DFT results

crystal; space group; system; measured; method; remark; result
celestine (SrSO4); No. 62; -; -; B3LYP; -; theoretical E_gap 8.13 eV
PtTe; No. 166; -; -; LAK; -; formation enthalpy -0.39 eV atom⁻¹
NdFeO3; No. 62; -; formation enthalpy = -1358 kJ/mol (298.15 K, solid-state electrochemical cells and DSC); DFT-PBE; -; formation enthalpy -2.35 eV atom⁻¹
CdO; Fm-3m; -; formation enthalpy = -1.34 eV/atom (monteponite, 298 K); r2SCANh; -; formation enthalpy -1.25 eV atom⁻¹
LiCu3TiS4; No. 215; based on the r2SCAN crystal structure; band gap = 2.23 eV (powder, diffuse reflectance); PBEsol-1/2; -; theoretical E_gap 2.39 eV
ZnBr2; No. 142; -; formation enthalpy = -1.13 eV/atom (298 K); vdW-DF2; -; formation enthalpy -0.93 eV atom⁻¹
LaNi12B6; No. 36; -; -; DFT (LDA); -; spin moment per Ni atom 0.00 Bohr magnetons
Zr5Ge3; No. 193; -; -; revPBE; -; formation enthalpy -0.79 eV atom⁻¹
BaHgS2; No. 26; lattice parameters and atomic positions from r2SCAN+rVV10; -; PBE0; -; theoretical minimum direct band gap 2.67 eV
BaIn2O4; P21/c; -; -; vdW-DF3-opt2; -; "length of lattice vector a 10.432 Å; length of lattice vector b 5.866 Å; unit-cell parameter c 14.495 Å; β 109.84 °"
B6O; R-3m; -; bulk modulus = 181 GPa; MS2; -; B_0 241 GPa
B2 TiNi; No. 221; -; a = 3.015 Å; r2SCANh; -; length of lattice vector a 3.014 Å
Re2Al; No. 139; -; -; DFT-r2SCAN; -; cohesive energy (E_c) 6.43 eV atom⁻¹
CoSb3 skutterudite; -; -; highest zone-centre phonon = 275 cm⁻¹ (skutterudite, highest infrared-active F_u mode, far-infrared spectroscopy); optB88-vdW; without LO-TO splitting; highest-frequency Γ mode without LO–TO splitting 253 cm-1
spinel FeCr2O4; -; -; bulk modulus = 203.7 GPa (298 K, adiabatic); DFT-PBEsol; -; B_0 196 GPa
alpha-SrSiO3; C2/c; -; formation enthalpy = -1633.9 kJ/mol, or -3.3868 eV/atom (298 K); r2SCAN+rVV10; -; formation enthalpy -3.31 eV atom⁻¹
zincblende InAs; No. 216; -; longitudinal speed of sound = 4.35 km/s, transverse speed of sound = 2.35 km/s, Debye temperature = 249 K (sphalerite, 0 K); DFT (LDA); -; "compressional wave velocity v_p 4.12 km/s; v_T 2.21 km/s; θ_Debye 242 K"
niningerite (MgS); -; -; refractive index = 2.271 (at 589 nm, 298 K); PBE+D3; of the electrons alone, at long wavelengths; "refractive index 2.33; birefringence magnitude 0.000"
cubic RbBH4; F-43m; -; -; optB86b-vdW; -; length of lattice vector a 6.884 Å
alpha-W; -; -; C44 = 160.8 GPa (295 K, ultrasonic interferometry); revPBE+D3; -; "elastic constant C33 561 GPa; elastic constant C44 164 GPa; elastic constant C66 164 GPa"
cubic Laves phase LaAl2; Fd-3m; -; C11 = 144 GPa; DFT (LDA); -; "shear modulus (isotropic average) 47.3 GPa; polycrystalline Young's modulus E 117 GPa; Poisson's ratio (polycrystalline average) 0.238; elastic constant C11 150 GPa; elastic constant C12 36.8 GPa; elastic constant C13 36.8 GPa"
Cs5P5Se12; No. 81; -; optical gap = 2.17 eV (approximate, absorption edge); r2SCAN-L; -; theoretical minimum direct band gap 1.72 eV
Sm4GaSbS9; No. 41; -; volume = 22.52 Å³/atom (293 K, diffraction); B3LYP; -; volume 24.4 Å³/atom
CsSnI3; No. 62; -; a = 10.35, b = 4.763, c = 17.684 Å (300 K, X-ray diffraction, on the paper's own axes); revPBE+D3; it relaxed far from the starting structure; "length of lattice vector a 8.735 Å; length of lattice vector b 12.406 Å; unit-cell parameter c 8.586 Å"